First-principles data

At the r2SCAN+rVV10 level, CsKV2Cl6 in P-6m2 shows a largest local moment of 2.36 μB, a magnetization of 0.00 T and an E(lowest non-FM order) − E(FM) of -169 meV per magnetic atom.
At the DFT (r2SCAN) level, K2FeGeTe4 in I-42m shows a largest local moment of 3.46 μB, a magnetization of 0.18 T and an E(lowest non-FM order) − E(FM) of 16 meV per magnetic atom.
At the DFT (r2SCAN) level, the nickel rhodium oxide NiRhO3 in R3c shows a largest local moment of 1.17 μB, a magnetization of 0.24 T, a Fermi-level spin polarization magnitude of 100 % and an E(lowest non-FM order) − E(FM) of 51 meV per magnetic atom.
At the r2SCAN+U level, the neodymium actinium iron oxide NdAc3Fe4O12 in P42/mmc (remark: 4f moments left out) shows a largest local moment of 3.90 μB, a magnetization of 0.00 T and an E(lowest non-FM order) − E(FM) of -270.8 meV per magnetic atom.
At the r2SCAN+rVV10 level, K2CrTe2 in C2/m shows a largest local moment of 3.67 μB, a magnetization of 0.26 T, a Fermi-level spin polarization magnitude of 100 % and an E(lowest non-FM order) − E(FM) of 7 meV per magnetic atom.
According to DFT (r2SCAN), MnAs8Te in Pc has a largest local moment of 4.30 μB, a magnetization of 0.00 T and an E(lowest non-FM order) − E(FM) of -55 meV per magnetic atom.
According to DFT (r2SCAN), Pd2ClF3 in P-1 has a largest local moment of 1.30 μB, a magnetization of 0.00 T and an E(lowest non-FM order) − E(FM) of -115 meV per magnetic atom.
At the r2SCAN+rVV10 level, UAsTe in I4/mmm (remark: the magnetic order is undecided) shows a largest local moment of 2.30 μB, a magnetization of 0.00 T, a Fermi-level spin polarization magnitude of 0.0 % and an E(lowest non-FM order) − E(FM) of -2 meV per magnetic atom. In the lab, UAsTe (I4/mmm) shows an ordered moment of 1.29 μB (for U, neutron diffraction) and a saturation moment per atom of 0.43 μB (magnetization).